Simulation summary

crystal & symmetry & functional & remark & result & lab value \\
\hline
AuCl₆Cs₂Mn & I4/mmm & r2SCAN+U & - & maximum local magnetic moment 3.96 μB; μ_0M_s 0.16 T; energy of the lowest non-ferromagnetic order relative to the ferromagnetic state 8 meV per magnetic atom & - \\
O₄V₃ & I4₁md & r2SCAN+U & - & maximum local magnetic moment 1.81 μB; μ_0M_s 0.00 T; energy of the lowest non-ferromagnetic order relative to the ferromagnetic state -68.4 meV per magnetic atom & - \\
EuS₄SnSr₂ & Cmmm & r2SCAN & - & maximum local magnetic moment 6.83 μB; μ_0M_s 0.38 T; energy of the lowest non-ferromagnetic order relative to the ferromagnetic state 1 meV per magnetic atom & - \\
LiFeTeBr & P4/nmm & r2SCAN & - & maximum local magnetic moment 3.15 μB; μ_0M_s 0.00 T & - \\
SrAg2MnV2O8 & C2/c & r2SCAN+U & the magnetic order is undecided & maximum local magnetic moment 4.15 μB; μ_0M_s 0.31 T; energy of the lowest non-ferromagnetic order relative to the ferromagnetic state 0.0 meV per magnetic atom & - \\
LaFe5As3 & P21/m & r2SCAN & - & maximum local magnetic moment 3.01 μB; μ_0M_s 1.14 T; absolute value of the spin polarization at EF 7 %; energy of the lowest non-ferromagnetic order relative to the ferromagnetic state 9.9 meV per magnetic atom & - \\
Ge₂Y₃ & P4/mbm & r2SCAN & - & maximum local magnetic moment 0.11 μB; μ_0M_s 0.06 T; absolute value of the spin polarization at EF 1 %; energy of the lowest non-ferromagnetic order relative to the ferromagnetic state 4 meV per magnetic atom & - \\
CoO₆Pa₂ & Immm & r2SCAN+U & - & maximum local magnetic moment 2.71 μB; μ_0M_s 0.00 T; energy of the lowest non-ferromagnetic order relative to the ferromagnetic state -2 meV per magnetic atom & - \\
CrNiO₆Sb & P4₂nm & r2SCAN & - & maximum local magnetic moment 1.62 μB; μ_0M_s 0.38 T; absolute value of the spin polarization at EF 100 %; energy of the lowest non-ferromagnetic order relative to the ferromagnetic state 13 meV per magnetic atom & - \\
CrH₃Na & Pnma & r2SCAN & - & maximum local magnetic moment 2.14 μB; μ_0M_s 0.00 T; absolute value of the spin polarization at EF 0.0 % & - \\
Cr₄F₁₂K₃ & Pmm2 & r2SCAN+U & - & maximum local magnetic moment 3.17 μB; μ_0M_s 0.64 T; energy of the lowest non-ferromagnetic order relative to the ferromagnetic state 8 meV per magnetic atom & - \\
CaCo2P2 & I4/mmm & PBE & - & maximum local magnetic moment 0.58 μB; μ_0M_s 0.19 T; absolute value of the spin polarization at EF 27 %; energy of the lowest non-ferromagnetic order relative to the ferromagnetic state 3 meV per magnetic atom & ordered moment 0.35 μB (single crystal, for Co, 4.2 K, zero-field 59Co NMR) \\
O₆RuScSr₂ & P2₁/c & PBE & - & maximum local magnetic moment 1.41 μB; μ_0M_s 0.00 T; energy of the lowest non-ferromagnetic order relative to the ferromagnetic state -93 meV per magnetic atom & ordered moment 1.97 μB (for Ru, 3 K, neutron powder diffraction) \\
double perovskite La2CoFeO6 & P21/c & r2SCAN & - & maximum local magnetic moment 3.74 μB; μ_0M_s 0.69 T & - \\
Al₃FeSi₂Zr₃ & P-62m & r2SCAN & - & maximum local magnetic moment 1.36 μB; μ_0M_s 0.00 T; absolute value of the spin polarization at EF 0.0 %; energy of the lowest non-ferromagnetic order relative to the ferromagnetic state -22 meV per magnetic atom & - \\
LiO₃Ru & R-3 & r2SCAN & - & maximum local magnetic moment 1.44 μB; μ_0M_s 0.00 T; energy of the lowest non-ferromagnetic order relative to the ferromagnetic state -114 meV per magnetic atom & - \\
CrZnSbTe & P3m1 & r2SCAN & the magnetic order is undecided & maximum local magnetic moment 3.41 μB; μ_0M_s 0.37 T; absolute value of the spin polarization at EF 62 %; energy of the lowest non-ferromagnetic order relative to the ferromagnetic state 2 meV per magnetic atom & - \\
AuN₂Ni₆Zn & Fm-3m & r2SCAN & - & maximum local magnetic moment 0.07 μB; μ_0M_s 0.05 T; absolute value of the spin polarization at EF 31 %; energy of the lowest non-ferromagnetic order relative to the ferromagnetic state 1 meV per magnetic atom & - \\
AgMnF6 & P-1 & PBE & - & maximum local magnetic moment 2.20 μB; μ_0M_s 0.21 T; energy of the lowest non-ferromagnetic order relative to the ferromagnetic state 2 meV per magnetic atom & - \\
PuNi3-type Ni₃Y & - & r2SCAN & - & maximum local magnetic moment 0.38 μB; μ_0M_s 0.13 T; absolute value of the spin polarization at EF 36 %; energy of the lowest non-ferromagnetic order relative to the ferromagnetic state 4 meV per magnetic atom & ordered moment 0.065 μB (for Ni, neutron diffraction), saturation moment per atom 0.03 μB (magnetic measurement) \\
Mn2VSbO6 & P1 & r2SCAN+U & - & maximum local magnetic moment 4.17 μB; μ_0M_s 0.20 T & - \\
Br₃KMn & Pnma & r2SCAN+U+rVV10 & - & maximum local magnetic moment 4.54 μB; μ_0M_s 0.00 T; energy of the lowest non-ferromagnetic order relative to the ferromagnetic state -27 meV per magnetic atom & - \\
Sc2Mn3Rh & Cmcm & r2SCAN & - & maximum local magnetic moment 3.41 μB; μ_0M_s 0.00 T; absolute value of the spin polarization at EF 0.0 %; energy of the lowest non-ferromagnetic order relative to the ferromagnetic state -240 meV per magnetic atom & - \\
FeIr₃Y₂ & P6₃/mmc & r2SCAN & - & maximum local magnetic moment 3.10 μB; μ_0M_s 0.00 T; absolute value of the spin polarization at EF 0.0 %; energy of the lowest non-ferromagnetic order relative to the ferromagnetic state -56 meV per magnetic atom & - \\
BiY₂ & I4/mmm & r2SCAN & - & maximum local magnetic moment 0.45 μB; μ_0M_s 0.16 T; absolute value of the spin polarization at EF 8 % & - \\
Eu₂O₂Se & P-3m1 & r2SCAN & - & maximum local magnetic moment 6.07 μB; μ_0M_s 1.50 T; absolute value of the spin polarization at EF 96 %; energy of the lowest non-ferromagnetic order relative to the ferromagnetic state 11 meV per magnetic atom & - \\
Ba2RuO3(BO3) & P-421m & r2SCAN & - & maximum local magnetic moment 1.22 μB; μ_0M_s 0.00 T; energy of the lowest non-ferromagnetic order relative to the ferromagnetic state -144 meV per magnetic atom & - \\
yavapaiite (FeKO₈S₂) & - & r2SCAN+U & - & maximum local magnetic moment 4.04 μB; μ_0M_s 0.00 T; energy of the lowest non-ferromagnetic order relative to the ferromagnetic state -10.4 meV per magnetic atom & - \\
I₈Tl₆V & I4/mmm & r2SCAN+U+rVV10 & the magnetic order is undecided & maximum local magnetic moment 2.65 μB; μ_0M_s 0.06 T; energy of the lowest non-ferromagnetic order relative to the ferromagnetic state 0.0 meV per magnetic atom & - \\
B₆MoNbTa & P-6m2 & r2SCAN & - & maximum local magnetic moment 0.32 μB; μ_0M_s 0.00 T; absolute value of the spin polarization at EF 0.0 %; energy of the lowest non-ferromagnetic order relative to the ferromagnetic state -3.4 meV per magnetic atom & - \\
NaFeS2 & Cmce & r2SCAN & - & maximum local magnetic moment 3.31 μB; μ_0M_s 0.00 T; energy of the lowest non-ferromagnetic order relative to the ferromagnetic state -527 meV per magnetic atom & - \\
PSe₃V & P312 & r2SCAN+rVV10 & - & maximum local magnetic moment 2.27 μB; μ_0M_s 0.00 T; energy of the lowest non-ferromagnetic order relative to the ferromagnetic state -169 meV per magnetic atom & - \\